{"formula": "fluorite-type tin(IV) oxide", "sg": "Fm-3m", "experimental value": "SnO2 (P42/mnm): volume = 11.97 Å³/atom (diffraction)", "xc": "PBEsol", "remark": "doubtful", "volume [Å³/atom]": 11.0}
{"formula": "HfZr2SiO8", "sg": "I-4", "case": "under 5 GPa", "xc": "PBE", "volume [Å³/atom]": 10.6}
{"formula": "Al3Ta3N8", "sg": "P-6", "xc": "LDA", "volume [Å³/atom]": 13.5}
{"formula": "FePtPdNi", "sg": "Pmmm", "case": "ε_biax = -2.4% in the (100) plane", "xc": "PET-OMat-S (machine-learned potential)", "volume [Å³/atom]": 13.0}